compound, symmetry, case, expt., functional, remark, result
Cu5Pd, R32, -, -, DFT-PBEsol, -, formation energy per atom 0.0 eV per atom
tetragonal AgCo₂Ti₃, P4/mmm, -, -, DFT-r2SCAN, -, DOS within ~0.4 eV of EF 0.743 states/eV per atom; spin polarisation near the Fermi level 45.87 %; largest normal-mode wavenumber at the simulation cell's Brillouin-zone center 305.2 cm-1; highest spin magnetic moment among all atomic sites 1.330 μ_B
tetragonal MnNaSb, P4/nmm, -1.5% axial strain along [100] at fixed cross-section, -, PBEsol+DMFT, -, largest screened d-shell local moment in the paramagnetic phase 4.780 μ_B; largest unscreened (instantaneous) d-shell local moment 4.803 μ_B
tetragonal HgMgTe₄Zn₂, P-4m2, at the lattice parameters of CdHgZn₂Te₄, -, DFT-r2SCAN, without LO-TO splitting, highest Γ-point phonon frequency 279 cm-1
A-type La₂O₃, -, -, band gap 5.5 eV (optical edge), DFT (LDA), -, theoretical E_gap 3.7 eV
MoSiGe, P3212, -, -, DFT-HSE06, -, cell volume per atom 14 A^3/atom
orthorhombic FeSi₂, Fmmm, -, -, vdW-DF-cx, -, DOS within ~0.4 eV of EF 0.462 states/eV per atom; highest spin magnetic moment among all atomic sites 0.988 μ_B
hexagonal HfS₄Ti, P-6m2, -, -, HSE06+D3(BJ), -, formation energy per atom -1.5 eV per atom